Relaxed structures from a DFT study of Cd on Zr's site in Pb2ZrTiO6 (R3m)

They can include metastable forms and reference structures, such as a clean host or a free molecule. Learned potentials proposed many of the starting structures, and made any amorphous part.

A periodic cell (CdO36Pb12Ti6Zr5, charge -2), relaxed in r2SCAN with forces of up to 0.14 eV/Å left:
60
Lattice="5.7339 -6.621 -4.7477 -2.867 8.2762 -4.7477 5.7339 6.621 4.7477" pbc="T T T"
O 3.037 0.113 -7.63
O 3.958 2.618 -7.594
Ti 2.867 1.664 -6.249
O 5.648 -1.658 -5.263
O 4.4 0.965 -5.329
O 2.718 3.296 -5.271
O 4.338 5.721 -5.281
O 7.197 5.868 -5.301
O 1.427 5.931 -5.207
Pb 0.03 3.327 -4.794
Pb 5.787 3.339 -4.796
Pb 2.888 8.257 -4.756
Zr 5.673 -0.009 -3.882
Zr 2.886 4.948 -3.883
Zr 8.626 4.987 -3.879
O 0.148 1.753 -2.87
O 5.951 1.785 -2.94
O 4.345 3.956 -2.892
O 1.296 4.238 -2.851
O 7.038 4.229 -2.887
O 4.121 9.226 -2.869
O 4.101 -0.756 -2.843
O 7.167 -0.82 -2.818
O 3.148 6.662 -2.842
O 1.507 8.674 -2.795
O 7.065 8.895 -2.751
Pb 6.029 -3.407 -2.531
Pb 8.452 1.562 -2.478
Pb 5.723 6.646 -2.471
Pb 0.063 6.675 -2.473
Pb 2.807 1.681 -2.345
Ti 2.924 -1.684 -1.517
Ti 8.64 -1.666 -1.497
Ti -0.048 3.321 -1.499
Ti 5.728 3.324 -1.519
Ti 2.855 8.28 -1.491
O 4.445 2.339 -0.653
O 2.579 -0.074 -0.633
O 1.438 2.613 -0.62
O 7.243 2.618 -0.571
O 5.625 4.955 -0.564
O 4.428 7.566 -0.582
O 4.333 12.236 -0.608
O 8.428 0.02 -0.532
O 10.12 2.392 -0.498
O 1.56 7.258 -0.513
O 7.28 7.284 -0.519
O 2.724 9.88 -0.511
Pb 0.17 0.085 -0.063
Pb 8.491 4.957 -0.075
Pb 2.771 4.925 -0.032
Cd 2.972 1.648 0.908
Zr 8.645 1.635 0.869
Zr 5.693 6.639 0.857
O 7.103 5.548 1.836
O 8.625 3.404 1.874
O 2.739 3.562 1.919
O 4.135 5.872 1.899
O 4.332 10.617 1.885
Pb 5.9 3.355 2.263

A periodic cell (CdO36Pb12Ti6Zr5), relaxed in r2SCAN with forces of up to 0.28 eV/Å left:
60
Lattice="5.7339 -6.621 -4.7477 -2.867 8.2762 -4.7477 5.7339 6.621 4.7477" pbc="T T T"
O 3.971 2.328 -7.435
Ti 2.883 1.593 -6.151
O 5.728 -1.631 -5.329
O 1.468 5.759 -5.308
O 2.691 3.288 -5.174
O 4.321 5.789 -5.221
O 7.184 5.957 -5.17
O 4.136 0.761 -5.101
Pb 5.849 3.166 -4.886
Pb 2.98 -1.67 -4.796
Pb 0.196 3.236 -4.822
Pb 8.403 8.253 -4.744
Zr 5.791 -0.025 -3.902
Zr 8.664 4.923 -3.917
Zr 2.94 4.948 -3.836
O 6.97 4.15 -2.976
O 7.332 -0.82 -2.85
O 5.775 1.75 -2.873
O 1.253 4.271 -2.882
O 2.607 6.851 -2.903
O 4.374 -0.987 -2.831
O 7.068 8.966 -2.843
O 4.067 9.09 -2.76
O 8.402 6.586 -2.725
O 4.229 4.036 -2.626
Pb 5.492 -3.409 -2.475
Pb 8.679 1.449 -2.457
Pb 0.109 6.39 -2.538
Pb 5.978 6.64 -2.517
Pb 2.891 1.606 -2.372
Ti 5.909 3.412 -1.598
Ti 2.839 -1.681 -1.483
Ti 8.588 -1.716 -1.479
Ti -0.029 3.244 -1.495
Ti 2.977 8.191 -1.451
O 1.259 7.617 -0.688
O 2.567 9.967 -0.682
O 3.076 -0.056 -0.612
O 1.52 2.649 -0.609
O 7.241 2.579 -0.593
O 8.574 0.041 -0.525
O 10.132 2.405 -0.458
O 4.382 2.583 -0.549
O 5.832 4.984 -0.528
O 7.007 7.52 -0.538
Pb 5.629 -0.248 -0.37
O 4.176 7.456 -0.376
O 4.356 12.44 -0.432
Pb 2.836 4.666 -0.075
O 4.808 1.769 0.625
Zr 8.425 1.616 0.891
Zr 5.787 6.578 0.902
Cd 2.669 1.51 1.008
O 8.711 3.364 1.913
O 7.361 5.758 1.897
O 5.843 8.397 1.906
O 3.086 3.5 1.985
O 4.29 10.643 1.96
O 4.314 5.874 2.061
Pb 5.58 3.396 2.256

A periodic cell (CdO36Pb12Ti6Zr5, charge +2), relaxed in r2SCAN with forces of up to 0.21 eV/Å left:
60
Lattice="5.7339 -6.621 -4.7477 -2.867 8.2762 -4.7477 5.7339 6.621 4.7477" pbc="T T T"
O 4 2.346 -7.455
Pb 2.927 4.745 -7.246
Ti 2.893 1.611 -6.147
O 5.871 -1.621 -5.314
O 1.289 5.603 -5.286
O 7.102 5.717 -5.286
O 4.129 0.679 -5.151
O 2.848 3.288 -5.157
O 4.211 5.979 -5.164
Pb 5.812 3.145 -4.9
Pb 0.167 3.322 -4.849
Zr 5.745 -0.046 -3.867
Zr 8.637 4.965 -3.867
Zr 2.911 4.937 -3.804
O 7.104 3.909 -3.03
O 1.709 -0.63 -2.854
O 5.556 1.715 -2.87
O 1.298 4.121 -2.872
O 2.499 6.821 -2.877
O 4.166 8.831 -2.904
O 4.359 -1.171 -2.829
O 7.421 -0.636 -2.835
O 8.345 6.632 -2.776
O 7.095 9.102 -2.794
O 8.233 -3.149 -2.737
O 4.316 4.154 -2.609
Pb 8.566 1.555 -2.503
Pb 0.082 6.388 -2.489
Pb 5.908 6.706 -2.494
Pb 2.826 1.609 -2.41
Ti 5.893 3.415 -1.629
Ti 8.529 -1.758 -1.475
Ti 2.966 -1.609 -1.489
Ti -0.034 3.236 -1.467
Ti 2.98 8.139 -1.482
O 2.769 10.028 -0.894
O 7.172 2.345 -0.714
O 3.188 -0.043 -0.559
O 8.791 0.016 -0.594
O 1.43 2.496 -0.598
O 6.114 4.993 -0.621
O 1.287 7.699 -0.606
O 4.165 12.573 -0.56
O 6.996 7.608 -0.522
O 10.051 2.594 -0.356
O 4.154 7.313 -0.423
O 4.464 2.771 -0.304
Pb 5.789 -0.086 -0.248
Pb 8.638 4.933 -0.105
Pb 11.345 0.042 0.008
Pb 2.779 4.687 -0.038
Zr 8.48 1.615 0.839
O 4.962 2.135 0.921
Zr 5.813 6.614 0.874
Cd 2.784 1.494 0.995
O 7.986 3.378 1.867
O 4.583 5.229 1.851
O 4.355 10.762 1.939
O 5.627 8.31 1.983
Pb 5.825 3.53 2.478

A periodic cell (CdO36Pb12Ti6Zr5, charge -1, atomic moments summing to 0.9 μB), relaxed in r2SCAN with forces of up to 0.11 eV/Å left:
60
Lattice="5.7339 -6.621 -4.7477 -2.867 8.2762 -4.7477 5.7339 6.621 4.7477" pbc="T T T"
O 3.063 0.106 -7.631
O 3.885 2.631 -7.582
Ti 2.876 1.659 -6.235
O 4.372 0.983 -5.299
O 4.344 5.662 -5.294
O 7.203 5.912 -5.29
O 5.576 -1.665 -5.248
O 2.634 3.262 -5.243
O 1.443 5.973 -5.18
Pb 5.778 3.341 -4.814
Zr 5.708 0.002 -3.886
Zr 2.889 4.919 -3.898
Zr 8.616 4.999 -3.884
O 0.176 1.767 -2.871
O 5.993 1.814 -2.94
O 4.283 3.892 -2.876
O 6.934 4.383 -2.884
O 7.133 -0.88 -2.804
O 4.125 -0.732 -2.822
O 1.269 4.321 -2.831
O 3.331 6.671 -2.841
O 1.52 8.561 -2.837
O 6.978 8.764 -2.758
O 4.087 9.298 -2.849
Pb 6.034 -3.328 -2.577
Pb 8.506 1.568 -2.479
Pb 0.033 6.608 -2.495
Pb 5.743 6.642 -2.382
Pb 2.808 1.652 -2.347
Ti 2.931 -1.68 -1.516
Ti 8.638 -1.666 -1.498
Ti -0.042 3.318 -1.487
Ti 5.703 3.308 -1.518
Ti 2.856 8.279 -1.479
O 2.563 -0.083 -0.618
O 4.456 2.311 -0.62
O 1.454 2.649 -0.604
O 7.249 2.663 -0.58
O 5.525 4.975 -0.582
O 7.25 7.203 -0.57
O 4.452 7.617 -0.572
O 4.331 12.218 -0.61
O 8.394 0.023 -0.539
O 10.126 2.358 -0.491
O 1.581 7.231 -0.521
O 2.645 9.879 -0.5
Pb 0.132 0.056 -0.063
Pb 2.809 4.879 -0.054
Pb 8.561 4.955 -0.072
Pb 5.748 9.944 -0.07
Pb 5.752 -0.012 -0.048
Cd 2.953 1.6 0.942
Zr 8.601 1.639 0.863
Zr 5.705 6.634 0.888
O 7.112 5.536 1.836
O 8.699 3.388 1.891
O 2.801 3.547 1.92
O 4.127 5.902 1.915
O 4.277 10.59 1.901
Pb 5.88 3.35 2.239

A periodic cell (CdO36Pb12Ti6Zr5, charge +1, atomic moments summing to 0.9 μB), relaxed in r2SCAN with forces of up to 0.46 eV/Å left:
60
Lattice="5.7339 -6.621 -4.7477 -2.867 8.2762 -4.7477 5.7339 6.621 4.7477" pbc="T T T"
O 3.934 2.431 -7.43
Pb 2.656 4.738 -7.248
Ti 2.888 1.577 -6.153
O 5.745 -1.626 -5.309
O 1.469 5.803 -5.285
O 2.664 3.298 -5.181
O 4.291 5.841 -5.21
O 7.188 5.944 -5.189
O 4.167 0.821 -5.105
Pb 5.874 3.159 -4.902
Pb 0.18 3.233 -4.816
Zr 5.74 -0.019 -3.895
Zr 8.691 4.951 -3.885
Zr 2.944 4.896 -3.82
O 6.986 4.208 -2.977
O 7.312 -0.847 -2.87
O 5.888 1.766 -2.861
O 1.255 4.269 -2.863
O 2.635 6.834 -2.901
O 4.336 -0.898 -2.776
O 0.156 1.759 -2.83
O 7.049 8.99 -2.85
O 4.059 9.104 -2.755
O 8.448 6.626 -2.725
O 4.271 4.021 -2.645
Pb 8.592 1.481 -2.463
Pb 0.156 6.398 -2.536
Pb 5.982 6.674 -2.537
Pb 2.751 1.529 -2.392
Ti 5.927 3.444 -1.652
Ti 2.859 -1.677 -1.488
Ti 8.607 -1.718 -1.494
Ti -0.034 3.249 -1.479
Ti 2.976 8.193 -1.452
O 1.27 7.604 -0.698
O 2.579 9.969 -0.653
O 2.983 -0.061 -0.57
O 8.524 0.048 -0.55
O 4.427 2.525 -0.56
O 1.515 2.633 -0.591
O 7.305 2.641 -0.632
O 5.813 4.959 -0.517
O 7.02 7.493 -0.539
O 4.327 12.392 -0.5
Pb 5.67 -0.409 -0.392
O 10.151 2.408 -0.435
O 4.187 7.459 -0.387
Pb 11.283 0.043 0.024
Pb 2.766 4.694 -0.019
Pb 8.656 4.897 -0.045
O 4.919 1.794 0.521
Zr 8.4 1.619 0.882
Zr 5.742 6.569 0.891
Cd 2.71 1.49 1.005
O 8.689 3.387 1.895
O 7.326 5.76 1.906
O 3.054 3.452 2.001
O 4.304 5.808 2.046
O 4.29 10.63 1.978
Pb 5.625 3.455 2.357

A periodic cell (CdO36Pb12Ti6Zr5, charge +2), relaxed in r2SCAN with forces of up to 0.19 eV/Å left:
60
Lattice="5.7339 -6.621 -4.7477 -2.867 8.2762 -4.7477 5.7339 6.621 4.7477" pbc="T T T"
O 3.654 0.051 -7.627
O 3.646 2.727 -7.583
Ti 2.911 1.712 -6.194
O 5.454 -1.558 -5.331
O 4.508 1.099 -5.334
O 4.42 5.598 -5.284
O 1.559 5.955 -5.297
O 7.3 6.038 -5.244
O 2.595 3.209 -5.128
Pb 0.004 3.404 -4.865
Pb 5.744 3.4 -4.835
Zr 2.947 4.973 -3.903
Zr 8.686 4.994 -3.921
Zr 5.746 0.05 -3.807
O 0.289 1.845 -2.865
O 6.051 1.872 -2.883
O 1.124 4.747 -2.852
O 6.872 4.752 -2.854
O 1.311 8.226 -2.867
O 3.888 9.313 -2.872
O 3.142 -3.347 -2.839
O 7.152 -0.977 -2.83
O 4.165 -0.721 -2.832
O 4.237 3.854 -2.829
O 3.633 6.652 -2.821
O 6.841 8.401 -2.846
Pb 5.713 -3.205 -2.581
Pb 8.582 1.536 -2.485
Pb 2.831 1.65 -2.313
Pb 0.044 6.572 -2.233
Pb 5.755 6.573 -2.234
Ti 2.884 -1.681 -1.501
Ti 8.627 -1.685 -1.483
Ti -0.094 3.272 -1.486
Ti 5.686 3.276 -1.472
Ti 2.911 8.282 -1.46
O 2.611 -0.098 -0.591
O 8.342 0.035 -0.576
O 1.479 2.782 -0.638
O 5.47 5.031 -0.565
O 7.3 7.123 -0.63
O 1.59 7.168 -0.553
O 4.485 7.697 -0.552
O 4.412 12.161 -0.599
O 4.502 2.304 -0.521
O 10.162 2.308 -0.458
O 7.264 2.715 -0.533
O 2.598 9.861 -0.499
Pb 0.048 0.029 -0.112
Pb 5.607 -0.029 -0.13
Pb 8.586 4.907 -0.089
Pb 2.85 4.837 -0.038
Zr 8.466 1.581 0.858
Zr 5.765 6.658 0.943
Cd 2.798 1.574 1.021
O 7.159 5.519 1.866
O 4.218 10.472 1.891
O 3.139 3.525 1.971
O 4.188 6.008 1.959
Pb 5.669 3.416 2.203

A periodic cell (CdO36Pb12Ti6Zr5), relaxed in r2SCAN with forces of up to 0.27 eV/Å left:
60
Lattice="5.7339 -6.621 -4.7477 -2.867 8.2762 -4.7477 5.7339 6.621 4.7477" pbc="T T T"
O 3.163 0.128 -7.628
O 3.778 2.676 -7.575
Ti 2.905 1.64 -6.229
O 4.375 1.04 -5.264
O 4.381 5.616 -5.301
O 7.245 5.962 -5.318
O 5.56 -1.647 -5.216
O 2.563 3.241 -5.226
O 1.482 6.009 -5.143
Pb 5.755 3.404 -4.853
Zr 5.745 0.046 -3.876
Zr 2.9 4.885 -3.91
Zr 8.638 5.043 -3.887
O 0.188 1.777 -2.855
O 6.088 1.891 -2.938
O 4.245 3.802 -2.881
O 6.779 4.726 -2.894
O 3.612 6.649 -2.864
O 3.064 -3.261 -2.817
O 7.125 -0.897 -2.794
O 4.149 -0.691 -2.792
O 1.27 4.375 -2.807
O 1.561 8.494 -2.831
O 6.801 8.488 -2.799
O 4.049 9.377 -2.83
Pb 6.003 -3.27 -2.599
Pb 8.574 1.561 -2.47
Pb 0.04 6.562 -2.508
Pb 2.807 1.645 -2.331
Pb 5.735 6.611 -2.224
Ti 2.952 -1.675 -1.494
Ti 8.634 -1.666 -1.505
Ti -0.04 3.324 -1.459
Ti 5.688 3.275 -1.507
Ti 2.858 8.319 -1.455
O 2.56 -0.095 -0.584
O 8.365 0.035 -0.559
O 4.488 2.291 -0.589
O 1.457 2.673 -0.589
O 7.268 2.724 -0.566
O 5.434 5 -0.59
O 7.255 7.114 -0.595
O 4.521 7.667 -0.58
O 4.355 12.203 -0.586
O 10.153 2.335 -0.456
O 1.631 7.219 -0.502
O 2.61 9.881 -0.449
Pb 0.121 0.049 -0.091
Pb 5.765 -0.038 -0.07
Pb 2.838 4.856 -0.069
Pb 8.631 4.94 -0.056
Pb 5.733 9.957 -0.068
Zr 8.566 1.639 0.871
Zr 5.731 6.631 0.933
Cd 2.934 1.556 0.991
O 2.858 3.538 1.915
O 7.13 5.515 1.857
O 4.121 5.94 1.91
O 4.232 10.595 1.942
Pb 5.828 3.383 2.247

A periodic cell (CdO36Pb12Ti6Zr5, charge +2), relaxed in HSE06 with forces of up to 0.12 eV/Å left:
60
Lattice="5.7339 -6.621 -4.7477 -2.867 8.2762 -4.7477 5.7339 6.621 4.7477" pbc="T T T"
O 3.988 2.363 -7.461
Pb 2.929 4.744 -7.215
Ti 2.916 1.628 -6.138
O 5.843 -1.622 -5.326
O 1.275 5.633 -5.298
O 7.085 5.717 -5.295
O 4.146 0.717 -5.167
O 2.842 3.298 -5.169
O 4.203 5.965 -5.17
Pb 5.835 3.117 -4.863
Pb 2.913 -1.681 -4.814
Pb 0.168 3.338 -4.809
Pb 8.465 8.335 -4.697
Zr 5.747 -0.052 -3.852
Zr 8.635 4.976 -3.869
Zr 2.916 4.925 -3.787
O 7.101 3.933 -3.027
O 7.408 -0.659 -2.851
O 1.715 -0.626 -2.875
O 5.595 1.711 -2.887
O 1.303 4.12 -2.876
O 2.523 6.801 -2.864
O 4.169 8.809 -2.926
O 4.346 -1.147 -2.833
O 8.364 6.637 -2.79
O 7.084 9.115 -2.819
O 8.231 -3.14 -2.732
O 4.316 4.128 -2.634
Pb 8.543 1.541 -2.482
Pb 0.105 6.379 -2.462
Pb 5.935 6.716 -2.489
Pb 2.808 1.589 -2.386
Ti 5.902 3.433 -1.614
Ti 2.962 -1.594 -1.479
Ti -0.047 3.233 -1.457
Ti 2.993 8.13 -1.478
Ti 8.515 -1.78 -1.447
O 2.783 10.033 -0.924
O 7.177 2.367 -0.731
O 3.127 -0.052 -0.553
O 8.741 0.01 -0.611
O 1.403 2.51 -0.599
O 6.104 4.998 -0.649
O 1.314 7.688 -0.612
O 4.144 12.57 -0.592
O 7.024 7.59 -0.537
O 10.037 2.588 -0.395
O 4.17 7.341 -0.436
O 4.481 2.756 -0.298
Pb 5.796 -0.11 -0.198
Pb 2.796 4.683 0.013
Zr 8.462 1.607 0.845
O 4.944 2.15 0.917
Zr 5.833 6.627 0.878
Cd 2.771 1.512 0.999
O 7.947 3.36 1.847
O 4.642 5.202 1.831
O 4.356 10.759 1.903
O 5.655 8.314 1.971
Pb 5.822 3.508 2.469

A periodic cell (CdO36Pb12Ti6Zr5, charge +1, net moment 1 μB), relaxed in HSE06 with forces of up to 0.10 eV/Å left:
60
Lattice="5.7339 -6.621 -4.7477 -2.867 8.2762 -4.7477 5.7339 6.621 4.7477" pbc="T T T"
O 3.903 2.418 -7.439
Pb 2.629 4.744 -7.194
Ti 2.909 1.584 -6.137
O 5.77 -1.628 -5.307
O 1.46 5.817 -5.296
O 2.673 3.306 -5.191
O 4.279 5.859 -5.225
O 7.18 5.91 -5.222
O 4.181 0.832 -5.132
Pb 5.921 3.139 -4.878
Pb 0.188 3.234 -4.765
Pb 2.925 -1.724 -4.738
Pb 8.398 8.308 -4.685
Zr 5.725 -0.01 -3.876
Zr 8.715 4.957 -3.878
Zr 2.974 4.887 -3.801
O 7.044 4.191 -2.965
O 7.301 -0.824 -2.873
O 5.897 1.774 -2.896
O 1.29 4.25 -2.871
O 2.657 6.811 -2.896
O 7.027 9.001 -2.862
O 4.303 -0.899 -2.804
O 0.144 1.754 -2.836
O 8.435 6.645 -2.753
O 4.032 9.086 -2.794
O 4.337 4.041 -2.692
Pb 0.199 6.367 -2.509
Pb 6.004 6.699 -2.506
Pb 8.582 1.449 -2.43
Pb 2.683 1.504 -2.386
Ti 5.958 3.477 -1.664
Ti 8.621 -1.751 -1.496
Ti 2.873 -1.654 -1.459
Ti -0.051 3.248 -1.456
Ti 2.998 8.186 -1.442
O 1.305 7.594 -0.695
O 2.927 -0.058 -0.585
O 4.439 2.531 -0.585
O 1.472 2.612 -0.604
O 7.269 2.606 -0.636
O 2.625 9.945 -0.635
O 8.523 0.029 -0.546
O 10.123 2.435 -0.458
O 5.835 4.956 -0.53
O 7.044 7.494 -0.537
O 4.319 12.397 -0.526
O 4.21 7.452 -0.422
Pb 5.77 -0.427 -0.35
Pb 2.727 4.73 0.031
O 4.81 1.849 0.473
Zr 8.38 1.625 0.883
Zr 5.735 6.564 0.889
Cd 2.644 1.51 1.011
O 8.653 3.384 1.886
O 7.31 5.764 1.898
O 2.987 3.47 1.993
O 4.28 5.791 2.002
O 4.338 10.665 1.955
Pb 5.683 3.456 2.39

A periodic cell (CdO36Pb12Ti6Zr5), relaxed in HSE06:
60
Lattice="5.7339 -6.621 -4.7477 -2.867 8.2762 -4.7477 5.7339 6.621 4.7477" pbc="T T T"
O 3.966 2.326 -7.443
Ti 2.91 1.607 -6.141
O 5.737 -1.632 -5.339
O 1.463 5.775 -5.327
O 2.701 3.297 -5.189
O 4.312 5.804 -5.233
O 7.169 5.928 -5.203
O 4.152 0.784 -5.127
Pb 5.876 3.148 -4.833
Pb 0.203 3.249 -4.777
Pb 2.981 -1.675 -4.748
Pb 8.397 8.255 -4.683
Zr 5.785 -0.023 -3.895
Zr 8.673 4.928 -3.907
Zr 2.958 4.943 -3.827
O 7.006 4.135 -2.953
O 4.352 -0.971 -2.856
O 7.311 -0.828 -2.862
O 5.796 1.748 -2.891
O 1.274 4.265 -2.891
O 2.623 6.843 -2.908
O 7.059 8.983 -2.863
O 8.407 6.601 -2.757
O 4.072 9.077 -2.778
O 4.268 4.047 -2.668
Pb 0.141 6.373 -2.51
Pb 6.007 6.649 -2.493
Pb 5.471 -3.403 -2.445
Pb 8.673 1.426 -2.442
Pb 2.876 1.597 -2.338
Ti 5.921 3.424 -1.587
Ti 2.827 -1.682 -1.47
Ti 8.585 -1.728 -1.469
Ti -0.036 3.24 -1.482
Ti 2.989 8.189 -1.447
O 1.29 7.597 -0.685
O 2.594 9.959 -0.678
O 3.031 -0.07 -0.622
O 1.492 2.636 -0.615
O 4.395 2.568 -0.553
O 7.217 2.564 -0.597
O 8.558 0.04 -0.543
O 10.117 2.428 -0.489
O 5.834 4.982 -0.538
O 7.029 7.508 -0.547
O 4.35 12.433 -0.455
O 4.192 7.46 -0.416
Pb 5.629 -0.238 -0.329
Pb 2.839 4.693 -0.012
O 4.758 1.781 0.601
Zr 8.416 1.615 0.895
Zr 5.788 6.582 0.91
Cd 2.638 1.533 1.005
O 8.685 3.366 1.898
O 7.343 5.757 1.896
O 5.845 8.396 1.897
O 4.315 10.663 1.934
O 3.052 3.511 1.987
O 4.296 5.864 2.012
Pb 5.566 3.382 2.265

A periodic cell (CdO36Pb12Ti6Zr5, charge -1, net moment 1 μB), relaxed in HSE06 with forces of up to 0.11 eV/Å left:
60
Lattice="5.7339 -6.621 -4.7477 -2.867 8.2762 -4.7477 5.7339 6.621 4.7477" pbc="T T T"
O 3.083 0.112 -7.652
O 3.884 2.629 -7.576
Ti 2.895 1.659 -6.234
O 5.6 -1.662 -5.258
O 4.345 0.954 -5.305
O 2.658 3.261 -5.264
O 4.343 5.672 -5.316
O 7.198 5.897 -5.322
O 1.433 5.953 -5.188
Pb 0.008 3.328 -4.763
Pb 5.787 3.35 -4.764
Pb 2.895 8.258 -4.755
Zr 5.704 0.002 -3.873
Zr 2.899 4.906 -3.9
Zr 8.623 5.008 -3.873
O 0.142 1.765 -2.883
O 5.98 1.806 -2.94
O 4.286 3.872 -2.905
O 6.931 4.395 -2.906
O 3.367 6.654 -2.866
O 4.083 9.291 -2.885
O 7.144 -0.873 -2.837
O 4.129 -0.756 -2.837
O 1.284 4.301 -2.845
O 1.538 8.569 -2.838
O 6.958 8.727 -2.804
Pb 6.048 -3.333 -2.545
Pb 0.044 6.594 -2.464
Pb 8.51 1.552 -2.442
Pb 2.803 1.659 -2.31
Pb 5.716 6.669 -2.32
Ti 2.946 -1.68 -1.492
Ti 8.643 -1.68 -1.49
Ti -0.053 3.321 -1.466
Ti 5.701 3.307 -1.511
Ti 2.834 8.298 -1.472
O 2.605 -0.091 -0.62
O 8.422 0.021 -0.574
O 4.439 2.363 -0.626
O 1.415 2.625 -0.619
O 7.23 2.642 -0.599
O 5.534 4.985 -0.611
O 7.23 7.232 -0.591
O 4.441 7.605 -0.593
O 4.323 12.25 -0.614
O 10.105 2.381 -0.508
O 1.553 7.264 -0.548
O 2.682 9.879 -0.515
Pb 0.136 0.051 -0.034
Pb 2.813 4.883 -0.009
Pb 8.555 4.955 -0.023
Zr 8.592 1.639 0.867
Zr 5.7 6.637 0.888
Cd 2.957 1.595 0.967
O 7.112 5.56 1.825
O 8.669 3.386 1.883
O 2.777 3.542 1.912
O 4.131 5.88 1.887
O 4.292 10.615 1.892
Pb 5.907 3.366 2.272

A periodic cell (CdO36Pb12Ti6Zr5, charge -2), relaxed in HSE06 with forces of up to 0.11 eV/Å left:
60
Lattice="5.7339 -6.621 -4.7477 -2.867 8.2762 -4.7477 5.7339 6.621 4.7477" pbc="T T T"
O 4.014 2.55 -7.573
Ti 2.874 1.657 -6.237
O 5.699 -1.648 -5.294
O 4.342 0.885 -5.334
O 2.796 3.291 -5.294
O 4.305 5.774 -5.298
O 7.163 5.835 -5.307
O 1.393 5.852 -5.241
Pb 0.025 3.323 -4.738
Pb 5.781 3.317 -4.733
Pb 2.903 8.259 -4.693
Zr 5.676 -0.021 -3.874
Zr 2.885 4.948 -3.885
Zr 8.626 4.986 -3.874
O 4.13 -0.845 -2.871
O 7.198 -0.789 -2.852
O 5.857 1.764 -2.931
O 4.386 4.015 -2.915
O 7.075 4.147 -2.914
O 1.328 4.153 -2.878
O 3.041 6.65 -2.856
O 8.7 6.726 -2.891
O 4.194 9.107 -2.89
O 1.568 8.761 -2.797
O 7.137 8.957 -2.808
Pb 6.049 -3.446 -2.504
Pb 8.435 1.562 -2.439
Pb 0.102 6.696 -2.422
Pb 5.703 6.684 -2.419
Pb 2.795 1.69 -2.306
Ti 2.944 -1.681 -1.506
Ti 8.646 -1.681 -1.48
Ti -0.056 3.331 -1.488
Ti 5.724 3.329 -1.511
Ti 2.84 8.301 -1.479
O 4.379 2.451 -0.665
O 2.676 -0.078 -0.642
O 8.501 0.03 -0.572
O 7.191 2.539 -0.594
O 1.379 2.551 -0.634
O 5.7 4.959 -0.588
O 7.218 7.358 -0.55
O 4.374 7.483 -0.596
O 4.286 12.332 -0.612
O 10.058 2.47 -0.534
O 1.497 7.349 -0.535
O 2.828 9.894 -0.54
Pb 0.187 0.062 0.003
Pb 2.798 4.946 0.03
Pb 8.497 4.961 -0.023
Zr 8.65 1.631 0.863
Cd 2.973 1.657 0.919
Zr 5.686 6.648 0.857
O 7.129 5.62 1.822
O 8.524 3.396 1.859
O 2.701 3.566 1.927
O 4.166 5.792 1.876
O 5.787 8.383 1.857
O 4.376 10.689 1.861
Pb 5.948 3.389 2.282

A periodic cell (CdO36Pb12Ti6Zr5, charge -1, net moment 1 μB), relaxed in HSE06 with forces of up to 0.10 eV/Å left:
60
Lattice="5.7339 -6.621 -4.7477 -2.867 8.2762 -4.7477 5.7339 6.621 4.7477" pbc="T T T"
O 4.015 2.54 -7.557
Ti 2.909 1.681 -6.232
O 5.663 -1.651 -5.313
O 4.316 0.88 -5.319
O 2.78 3.299 -5.254
O 1.39 5.838 -5.27
O 4.281 5.804 -5.286
O 7.142 5.866 -5.269
Pb 0.053 3.333 -4.755
Pb 5.767 3.322 -4.715
Zr 5.697 -0.008 -3.884
Zr 2.868 4.951 -3.917
Zr 8.614 4.966 -3.901
O 4.131 -0.836 -2.875
O 5.81 1.773 -2.922
O 4.341 4.083 -2.876
O 1.3 4.205 -2.882
O 7.049 4.158 -2.904
O 8.668 6.702 -2.884
O 2.843 6.779 -2.883
O 1.568 8.607 -2.853
O 4.172 9.149 -2.896
O 7.161 -0.854 -2.842
O 7.132 8.932 -2.805
Pb 6.061 -3.374 -2.521
Pb 8.494 1.591 -2.425
Pb 0.021 6.518 -2.446
Pb 5.882 6.689 -2.425
Pb 2.836 1.664 -2.312
Ti 2.943 -1.669 -1.513
Ti 8.662 -1.683 -1.489
Ti -0.046 3.291 -1.496
Ti 5.721 3.34 -1.492
Ti 2.882 8.239 -1.414
O 2.666 -0.076 -0.64
O 8.459 0.035 -0.57
O 4.382 2.436 -0.639
O 10.057 2.439 -0.554
O 7.181 2.526 -0.597
O 1.389 2.575 -0.624
O 5.701 4.947 -0.552
O 7.199 7.348 -0.569
O 4.367 7.464 -0.598
O 2.751 9.895 -0.58
O 4.288 12.315 -0.614
O 1.514 7.35 -0.489
Pb 5.904 0.035 -0.093
Pb 0.18 0.029 -0.001
Pb 2.817 4.898 0.035
Pb 8.534 4.984 -0.027
Cd 2.963 1.612 0.913
Zr 8.652 1.633 0.876
Zr 5.705 6.629 0.872
O 7.137 5.627 1.837
O 4.355 10.681 1.849
O 8.521 3.4 1.851
O 4.143 5.82 1.891
O 5.798 8.391 1.852
O 2.733 3.519 1.954
Pb 6 3.34 2.244
